Compound, Symmetry, System, Functional, Remark, Result, measured
alpha-gallium(III) oxide, R3̄c, "gap: G0W0, wavelength: 193, thickness: 500", "an independent-particle absorption spectrum (r2SCAN, shifted to G0W0's gap)", -, calculated height of the onset of absorption above the band gap 0.27 eV; refractive index at 193 nm 2.20; birefringence at 193 nm 0.075, "Ga2O3 (R-3c): refractive index 2.01 (film, 269 nm, at 633 nm, spectroscopic ellipsometry)"
ZrSi₂O₆, C2/c, -, HSE06, -, calculated least direct gap 5.92 eV; calculated band gap with spin-orbit coupling 5.88 eV, -
Cs₂NiCl₅, P4/mmm, -, r2SCANh, -, calculated band gap 1.61 eV, -
sodium tetrachloroindate (NaInCl₄), P2/c, carriers: electrons, "a model fitted to full electron-phonon transport (PBEsol, on bands fitted to HSE06's)", -, "best power factor with electrons, as a mean over directions, by a model fitted to full matrix elements 1.3 μW/(cm K²)", -
Sc₃InN₂, P6₃/mmc, -, r2SCAN, -, "phonon-limited resistivity at 300 K along the best direction in r2SCAN, with any correction for spin-orbit coupling 12.21 μΩ cm", -
lithium aluminum disulfide (LiAlS₂), I4̄2d, -, r2SCAN, -, magnetic moment 0.00 μB/atom, -
Pt₃Bi₂S₂, I2₁3, -, r2SCAN+rVV10, -, volume 21.5 Å³/atom, volume 21.25 Å³/atom (diffraction)
BaSnS3, Pnma, -, HSE06, -, calculated band gap 1.68 eV, -
CaVO₂, C2/m, temperature: 300, Boltzmann equation in the hybrid HSE06, without scattering by spins, mean lattice thermal conductivity in HSE06 at 300 K 18.9 W/(m K); lattice thermal conductivity in its worst direction at 300 K by the Boltzmann equation in HSE06 15.74 W/(m K); ratio of the best direction's lattice thermal conductivity to the worst's at 300 K by the Boltzmann equation in HSE06 1.42, -
potassium tellurite (K₂TeO₃), P3̄, -, "r2SCANh, of the electrons alone, at long wavelengths", -, birefringence 0.056; refractive index 1.627, -
K2PdP2, Cmcm, -, HSE06, -, formation energy -0.62 eV/atom, -
BeP2, C2/c, -, "strained cells' levels (r2SCAN, without spin-orbit coupling)", -, holes' deformation potential 3.0 eV, -
(201) Sc₂Ni₂Zn surface, P4/mbm, NM calculation, r2SCAN, -, surface energy 1.37 J/m2, -
Cs₂CdSnTe₄, I4̄2m, -, r2SCAN+rVV10, -, calculated band gap 1.16 eV, -
nickel tellurite (NiTeO₃), Pnma, -, r2SCAN+U, -, formation energy -1.18 eV/atom, -
SrZnB2O5, C2, -, r2SCAN, -, lattice thermal conductivity along a at 300 K by the Boltzmann equation in r2SCAN 4.12 W/(m K); lattice thermal conductivity along b at 300 K by the Boltzmann equation in r2SCAN 2.69 W/(m K); lattice thermal conductivity along c at 300 K by the Boltzmann equation in r2SCAN 2.14 W/(m K); free path beyond which half of the heat is carried at 300 K by the Boltzmann equation in r2SCAN 22.5 nm; mean lattice thermal conductivity with one isotope of each element at 300 K by the Boltzmann equation in r2SCAN 2.99 W/(m K); share of the heat-carrying phonons' scattering that is by four-phonon collisions at 300 K by the Boltzmann equation in r2SCAN 17.6 %, -
Zr4NbZn3, P4/mmm, -, r2SCAN, -, shear modulus 36 GPa; Young's modulus 97 GPa, -
(102) LiBiPd₂O₄ surface, P4/nmm, -, r2SCAN, may be polar, surface energy 0.86 J/m2, -
Y5Al2O2, Imma, -, r2SCAN, -, bulk modulus 74 GPa, -
(310) Sc₃CBi surface, Pm3̄m, -, r2SCAN, -, surface energy 1.22 J/m2, -
Sr₄PdO₆, R3̄c, -, r2SCAN's bands fitted to HSE06's (with spin-orbit coupling), -, "band gap of the bands used, in HSE06 with spin-orbit coupling 3.32 eV", -
Bi₄ZnO₉, P2/c, -, r2SCAN, -, lattice thermal conductivity along a at 300 K by the Boltzmann equation in r2SCAN 1.54 W/(m K); lattice thermal conductivity along b at 300 K by the Boltzmann equation in r2SCAN 1.54 W/(m K); lattice thermal conductivity along c at 300 K by the Boltzmann equation in r2SCAN 1.74 W/(m K); free path beyond which half of the heat is carried at 300 K by the Boltzmann equation in r2SCAN 13.2 nm; mean lattice thermal conductivity with one isotope of each element at 300 K by the Boltzmann equation in r2SCAN 1.60 W/(m K); share of the heat-carrying phonons' scattering that is by four-phonon collisions at 300 K by the Boltzmann equation in r2SCAN 9.2 %, -
CuRuO₄, Cmmm, -, vdW-DF-cx, -, magnetic moment 0.00 μB/atom, -
YNbSi, P4/nmm, -, PBEsol, -, density 5.75 g/cm³; energy above competing phases -12 meV/atom; states at Fermi level 0.65 per eV per atom, -